DFT results

Q: What does DFT-PBEsol give for trigonal LuInGa<sub>2</sub>N<sub>4</sub> (No. 156)?
A: The lowest optical phonon at the zone centre (negative if imaginary) is 50.53 cm⁻¹.

Q: What does DFT (LDA) give for CaAu2AgZn2 (P-3m1)?
A: The lowest optical phonon at the zone centre (negative if imaginary) is 67.73 cm⁻¹.

Q: What does r²SCAN-L give for YLuV2Se8 (I-4) (remark: doubtful: the gap is so narrow that the bands may be inverted)?
A: The mean electron mass is 1.32 electron masses.

Task: estimate the BLYP result for β-mercury(II) sulfide (No. 216) (remark: without LO-TO splitting).
Answer: top optical phonon 134 cm⁻¹
In experiments on HgS (F-43m), the highest zone-centre phonon is 177 cm⁻¹ (film, optical spectra).

Q: What does DFT-PBEsol give for BaCuSb (P-6m2)?
A: The volume is 28.0 Å³ per atom.

Q: What does hybrid DFT (HSE06) give for tetragonal Mg<sub>5</sub>PdZn (No. 123)?
A: The energy of formation is -0.26 eV per atom.

Q: What does hybrid DFT (HSE06) give for tetragonal LaY<sub>4</sub>Cd (No. 123)?
A: The elastic constant C33 is 51.20 GPa, the elastic constant C44 is 36.54 GPa, the Poisson's ratio (Hill average) is 0.242, the longitudinal speed of sound in a polycrystal is 3.711 km/s, the transverse speed of sound in a polycrystal is 2.165 km/s and the elastic Debye temperature is 224.5 K.

Q: What does hybrid DFT (HSE06) give for cubic RuNiZnGa (No. 216)?
A: The lowest optical phonon at the zone centre (negative if imaginary) is 203.0 cm⁻¹.

Task: estimate the DFT-PBEsol result for hexagonal AgRhO<sub>2</sub> (No. 194).
Answer: lowest optical phonon at the zone centre (negative if imaginary) 33.20 cm⁻¹, mean lattice thermal conductivity at 300 K 56.87 W/(m K), lattice thermal conductivity across the c axis at 300 K 68.41 W/(m K), lattice thermal conductivity along the c axis at 300 K 33.77 W/(m K) and mean lattice thermal conductivity at 300 K with a single isotope of each element 57.49 W/(m K)

Q: What does hybrid DFT (HSE06) give for tetragonal Al<sub>2</sub>SiTe (No. 122)?
A: The calculated smallest direct gap is 1.591 eV and the hole mass (harmonic mean over directions) is 0.262 m_e.

Q: What does DFT (r2SCAN) give for monoclinic Ir<sub>2</sub>Au<sub>5</sub> (No. 12) (remark: without LO-TO splitting)?
A: The top optical phonon is 161 cm⁻¹.

Task: estimate the DFT-PBEsol result for tetragonal LaNi<sub>2</sub>In<sub>2</sub>B (No. 123).
Answer: density of states within about 0.2 eV of the Fermi level 0.665 states/eV per atom, shear modulus (Hill average) 58.18 GPa, Young's modulus (Hill average) 148.9 GPa, elastic constant C11 207.7 GPa, elastic constant C12 73.03 GPa and elastic constant C13 75.35 GPa

Task: estimate the rVV10 result for trigonal SnPbSi<sub>2</sub>Te<sub>6</sub> (No. 149).
Answer: bulk modulus 25 GPa

Q: What does G0W0+BSE give for H2AlCl5 (P1, triclinic)?
A: The binding energy of the lowest direct exciton is 1.693 eV, the energy of the lowest bright exciton is 7.243 eV and the refractive index at 589 nm with excitons is 1.656.

Q: What does DFT (r2SCAN) give for monoclinic NiW<sub>3</sub>B<sub>4</sub> (No. 8) (shear strain of +5.4% between the [100] and [010] directions)?
A: The lowest optical phonon at the zone centre (negative if imaginary) is 99.55 cm⁻¹.

Task: estimate the DFT-PBEsol result for trigonal ZrGe<sub>2</sub>O<sub>6</sub> (No. 162) (shear strain of +4.5% between the [11-20] and [0001] directions).
Answer: energy relative to the unstrained cell 9.669 meV/atom and shear stress 6.597 GPa